{"formula": "bismuth copper oxytelluride (BiCuOTe)", "sg": "#129", "xc": "r²SCAN+rVV10", "D_calc [g/cm³]": 8.99, "energy above the convex hull of competing phases [meV/atom]": 23, "cohesive energy per atom [eV per atom]": 3.65}
{"formula": "hexagonal Ti2AlC (0001)/tetragonal CuGaTe2 (103) interface", "xc": "r²SCAN+rVV10", "remark": "this method failed a lab check: work of separation", "W_sep [J m⁻²]": 2.99}
{"formula": "AgNb0.75Ta0.25O3/BiScO3, (001) orientation, at the in-plane lattice constant of BiScO3", "xc": "a dielectric-dependent hybrid + SOC", "remark": "this method failed a lab check: barrier for electrons", "ΔE_c (second layer relative to the first layer) [eV]": 1.07}
{"formula": "cubic ZrO2 (111) covered by cubic BaS (100)", "xc": "r²SCAN+rVV10 with HSE06 band edges", "ΔE_v (film relative to the substrate) [eV]": 1.58, "ΔE_c (film relative to the substrate) [eV]": -0.346}
{"formula": "Na in Al at 600 K", "xc": "r²SCAN", "Gibbs energy of GB segregation [eV]": -0.841, "grain boundary segregation energy for the lowest-energy site [eV]": -0.920, "ΔV per solute atom [Å3]": 9.49}
{"formula": "hexagonal SrPd5 (0001)/fcc Pd (111) interface", "xc": "r²SCAN+rVV10", "W_sep [J m⁻²]": 3.45, "minimum interfacial distance [Å]": 2.70, "contact potential across the interface [eV]": -0.277}
{"formula": "orthorhombic MoO3 (100)/cubic Rb2S (110) interface", "xc": "r²SCAN+rVV10", "W_sep [J m⁻²]": 0.581, "minimum interfacial distance [Å]": 2.85, "interface dipole Δ [eV]": 2.96}
{"formula": "Fm-3m Cs2PtCl6(111) on P63/mmc BN(0001)", "xc": "r²SCAN+rVV10 with HSE06 band edges", "ΔE_v (film relative to the substrate) [eV]": -0.710, "ΔE_c (film relative to the substrate) [eV]": -3.07}
{"formula": "Tl (0001)/N-terminated ε-Fe2N-type Ta2N (11−21)", "xc": "r²SCAN+rVV10", "W_sep [J m⁻²]": 0.980, "effective work of adhesion min(W_sep, 2γ_metal) [J m⁻²]": 0.938, "Young–Dupré contact angle [°]": 0, "interfacial distance [Å]": 2.02}
{"formula": "Sc7SiS5", "sg": "#63", "xc": "r²SCAN", "D_calc [g/cm³]": 3.48, "energy above the convex hull of competing phases [meV/atom]": 15, "cohesive energy per atom [eV per atom]": 5.45, "Fermi-level density of states [per eV per atom]": 0.63}
{"formula": "double-layer PtTe2", "xc": "r²SCAN+rVV10", "remark": "this method failed a lab check: work of separation", "work of separation W_sep [J m⁻²]": 0.385}
{"formula": "CuAl2-type AgIn2", "experiment": "volume = 22.17 Å³/atom (diffraction)", "xc": "r²SCAN", "average volume per atom [Å³/atom]": 22.4}
{"formula": "monoclinic TaON (100) covered by monoclinic La2Si2O7 (011)", "xc": "r²SCAN+rVV10 with HSE06 band edges", "ΔE_v (film relative to the substrate) [eV]": 0.271, "ΔE_c (film relative to the substrate) [eV]": 4.14}
{"formula": "(101) α-cristobalite gallium(III) phosphate surface", "xc": "r²SCAN", "remark": "perhaps lowered by a distortion", "specific surface energy [J m⁻²]": 0.94}
{"formula": "Immm Li2PdO2(001) on P42/mnm SnO2(101), fit 2", "xc": "r²SCAN+rVV10", "W_sep [J m⁻²]": 1.33, "minimum interfacial distance [Å]": 1.82, "interface dipole Δ [eV]": -2.36}
{"formula": "Sc2NiAl8", "sg": "#123", "xc": "r²SCAN", "heat of formation [eV per atom]": -0.50}